First-principles data

[hybrid DFT (HSE06)] rhombohedral LaGaGeI [R-3m]: computed bandgap energy = 0.95 eV
[r²SCAN+rVV10] rhombohedral InAsTe2 [R-3m]: ΔHf = -0.10 eV atom⁻¹
[PBEsol, from the optical spectrum] orthorhombic SrCaPt [Pnma], wavelength: 633, thickness: 10: plasma frequency ωp of the free electrons = 2.42 eV
[hybrid DFT (HSE06)] orthorhombic TlCaF3 [Imma]: computed direct band gap = 5.27 eV, computed Eg (with SOC) = 5.07 eV
[DFT (r2SCAN)] beta-LiAsSe2: high-frequency dielectric constant = 9.45, frequency of the lowest-lying optic mode at the zone centre = 63 cm⁻¹, max. Gamma-point phonon frequency (incl. LO/TO splitting) = 300 cm⁻¹
[DFT (r2SCAN)] cubic KMoO3 [Pm-3m]: V/N = 12.0 A^3/atom
[DFT (r2SCAN)] CaMgPb2 [Fm-3m]: V/N = 27.6 A^3/atom
[DFT (r2SCAN)] orthorhombic Li2CdGeO4 [Pmn2_1]: Fröhlich coupling constant for electrons = 1.47, Fröhlich polaron binding energy for electrons = 100.7 meV, hole Fröhlich coupling constant α = 4.12, large hole polaron binding energy = 294.0 meV, clamped-ion dielectric constant ε∞ for polaron modeling = 3.29, static dielectric constant ε0 in the Fröhlich polaron model = 7.2
[r²SCAN, of the electrons alone, at long wavelengths] tetragonal BaNd2PtO5 [P4/mbm]: refr. index = 2.284, birefringence δ = 0.079
[r²SCAN+rVV10] tetragonal BaSiP2 [I-42d]: net magnetization = 0.00 μB per atom
[optB86b-vdW] tetragonal LaPd2P2 [I4/mmm]: net magnetization = 0.00 μB per atom
[DFT (r2SCAN)] trigonal LaTaSiO6 [P312]: high-frequency dielectric constant = 3.89, frequency of the lowest-lying optic mode at the zone centre = 109 cm⁻¹, max. Gamma-point phonon frequency (incl. LO/TO splitting) = 793 cm⁻¹, average polar-mode frequency ⟨ω⟩ = 146 cm⁻¹
[r²SCAN+rVV10] Cs4CdP2 [R-3m], temperature: 300: lattice thermal conductivity along the most conductive direction at room temperature (BTE, r2SCAN) = 0.80 W/(m K), worst-direction phonon thermal conductivity kph at room temperature (Boltzmann transport, r2SCAN) = 0.62 W/(m K), anisotropy factor κ_lat(max)/κ_lat(min) at room temperature from the BTE with the r2SCAN meta-GGA = 1.30, Tr(κL)/3 of the isotopically pure material at room temperature (BTE, r2SCAN functional) = 0.74 W/(m K), mean phonon Γ/ω at room temperature (r2SCAN BTE) = 4.1 %, Λ at κ_cum/κL = 0.5 (r2SCAN phonon BTE, 300 K) = 12.7 nm
[r²SCAN+rVV10] trigonal NiSbTe [P3m1]: D_calc = 7.67 g cm⁻³, signed distance to the hull of all other phases (positive above) = 46 meV atom⁻¹, cohesive energy of the solid = 3.60 eV atom⁻¹, DOS at the Fermi level = 0.36 per eV per atom
[r²SCAN+rVV10] tetragonal RbMnAs [P4/nmm] (remark: or more): largest principal effective mass of holes = 50 mₑ
[DD-r²SCANH with spin-orbit coupling] hexagonal antimony(III) chloride [P6_3/m]: computed bandgap energy = 3.89 eV
[r²SCAN, harmonic] hexagonal HfAuAl [P6_3mc], element: Au: min ω_opt(Γ) (r2SCAN, < 0 if imaginary) = 84 cm⁻¹, highest zone-centre mode frequency from r²SCAN, neglecting LO–TO splitting = 312 cm⁻¹, softest cell-doubling zone-boundary phonon in r2SCAN (imaginary frequencies given as negative) = 59 cm⁻¹, frequency of the most unstable phonon mode from r2SCAN (negative, or 0 if all modes are stable) = 0 cm⁻¹, maximum phonon wavenumber at the r2SCAN level = 332 cm⁻¹, ⟨ωph⟩ (r2SCAN) = 168 cm⁻¹
[hybrid DFT (HSE06)] trigonal LaAcO3 [P3m1]: computed bandgap energy = 5.24 eV
[hybrid DFT (HSE06)] orthorhombic phosphorus oxynitride [Ima2]: V/N = 13.4 A^3/atom
[r²SCAN+rVV10] monoclinic zinc diphosphate [C2/c]: ΔHf = -2.23 eV atom⁻¹; vs expt.: formation enthalpy = -600 kcal/mol (single crystal, 298.15 K)
[vdW-DF3-opt2] orthorhombic IrOBr2 [Immm]: D_calc = 7.38 g cm⁻³, signed distance to the hull of all other phases (positive above) = 135 meV atom⁻¹, DOS at the Fermi level = 0.63 per eV per atom
[r²SCAN+rVV10] orthorhombic silver metaphosphate [P2_12_12_1]: pressure coefficient of the mean refractive index = 29.12 10⁻³ per GPa, maximum acousto-optic figure of merit M2 for longitudinal waves = 32.55 10⁻¹⁵ s³/kg, Brillouin figure (n⁷p²/ρv)_max = 347 10⁻⁹ m² s/kg
[DFT (PBE)] LaAuBi2 [P4/nmm]: ΔHf = -0.66 eV atom⁻¹
[G0W0@r²SCAN] tetragonal barium trisulfide [P-42_1m], start: r²SCAN: lowest direct QP gap from one-shot GW starting from r2SCAN = 3.02 eV, offset of the smallest direct gap above the band gap in G0W0 starting from r2SCAN = 0.00 eV; vs expt.: BaS3 (P-421m): optical gap = 2.6 eV (give or take 0.1, at room temperature, from a Tauc plot of transmittance, on a polycrystalline film)